Calculations on monoclinic AlGaNP (Pc, #7) with PBEsol+D3(BJ)+SOC yield a N(E) within ~0.4 eV of E_F of 0.070 states/eV per atom.
Calculations on cubic TaRu₂Ag (Fm3̄m, #225) (at 5 gigapascals) with GGA-PBEsol yield a volume per atom of 15 A^3/atom.
With r²SCAN, we obtain for hexagonal MnRh₃B₂C₂ (P6̄m2, #187) (+1.2% uniaxial deformation along [0001]) a theoretical bandgap of 0.0 eV.
With GGA-PBEsol, we obtain for orthorhombic Pd₂LiAg₃H₄ (Amm2, #38) a volume per atom of 11 A^3/atom.
With LDA, we obtain for BC2N (P2221) (+1% uniaxial strain along [001]) an energy difference ΔE with respect to the unstrained lattice of 1.332 meV/atom and a uniaxial tensile stress (negative in compression) of 8.686 GPa.
With r²SCAN, we obtain for monoclinic ordered NiSi₀.₂₅Ge₀.₇₅ (Pm, #6) (+2% uniaxial deformation along [001]) a N(E) within ~0.2 eV of E_F of 0.297 states/eV per atom.
With GW (G₀W₀@PBE), we obtain for orthorhombic ordered Hf₀.₅Zr₀.₅O₂ (Cmmm, #65) ([100]–[010] shear strain: +4.5%) a theoretical bandgap of 5.2 eV.
Calculations on rhombohedral ordered InP₀.₂As₀.₈ (R3m, #160) with PBE+D4 (remark: without LO-TO splitting) yield a highest-frequency Γ mode without LO–TO splitting of 310 cm-1.
Calculations on a sheet of BaSiCS with GGA-PBEsol (remark: doubtful) yield an E_vac − E_VBM of 5.0 eV.
With AM05, we obtain for CaIn2Sn (P4/mmm) (on the lattice of CaSnPb2) a N(E) within ~0.2 eV of E_F of 0.526 states/eV per atom.
Calculations on titanium(IV) oxide-II (Pbcn, #60) (uniaxial ε_[010] = +2%, ε_⊥ = 0) with vdW-DF-cx (remark: doubtful) yield a conduction-band effective mass of 1.95 m₀. In experiments on unstrained TiO2 (anatase, I41/amd), the electron mass is 1 m_e (approximate).
Calculations on hexagonal CuNi₃In₂ (P6̄m2, #187) with GGA-PBEsol yield a mass density of 8.449 g/cm^3, a nearest-neighbor distance averaged over all atoms of 2.486 Å, a lattice constant a of 5.085 Å, a cell length c of 4.118 Å and a Cu-site bond length averaged over the 9 nearest neighbours of 2.641 Å.
Calculations on LuTaO4 (Pc) with GGA-PBE yield a theoretical bandgap of 3.6 eV.
Calculations on trigonal ordered Sn₀.₂₅Si₀.₂₅Ge₀.₅ (P3m1, #156) with GGA-PBE yield a heat of formation of 0.1 eV/atom.
Calculations on rhombohedral ordered RuGe₀.₂₅Si₀.₇₅ (R3, #146) (+0.75% uniaxial deformation along [0001]) with GGA-PBE yield a volume per atom of 14 A^3/atom.
Calculations on orthorhombic tridymite (silicon(IV) oxide) (C222₁, #20) ((001)-plane biaxial strain: -0.75%) with non-SCC DFTB (tight binding) yield an energy difference ΔE with respect to the unstrained lattice of 0.355 meV/atom and a mean in-plane stress σ_∥ (positive = tensile) of -0.549 GPa.
With GGA-PBEsol, we obtain for rhombohedral Rb₂PbSeSO₆ (R3̄m, #166) a conduction-band effective mass of 0.47 m₀.
With GGA-PBE, we obtain for orthorhombic TaVN₂ (Pmm2, #25) (-3% uniaxial deformation along [100]) a maximum distance from N to its first-shell neighbors of 2.165 Å and a mean transverse strain ε_trans of 0.485 %.
With LDA, we obtain for trigonal Mg₈S₄Se₃Te (P3m1, #156) ((0001)-plane biaxial strain: +2.25%) a conduction-band effective mass of 0.20 m₀.
Calculations on hexagonal ZrPd₆Ge₃Si₃ (P6̄m2, #187) with r²SCAN (remark: doubtful: it includes the strain energy of another functional's geometry) yield a heat of formation of -0.4 eV/atom.
With HSE06@PBE, we obtain for rhombohedral LaBiGa₂O₆ (R32, #155) a theoretical lowest direct bandgap of 3.548 eV.
With LDA, we obtain for Al2AsSb (P3m1) a heat of formation of -0.3 eV/atom.
With MACE-MPA-0 (machine-learned potential), we obtain for tetragonal Ba₃ZrNb₂O₉ (P4/mmm, #123) a lowest optical phonon frequency at Γ (imaginary shown as negative) of 60.10 cm-1.
Calculations on monoclinic CuInW₂O₈ (P2, #3) with PET-OMAD-S+D3(BJ) (machine-learned potential) yield a volume per atom of 11 A^3/atom. Measurements on CuInW2O8 (C2/c) find a volume of 11.68 Å³/atom (diffraction).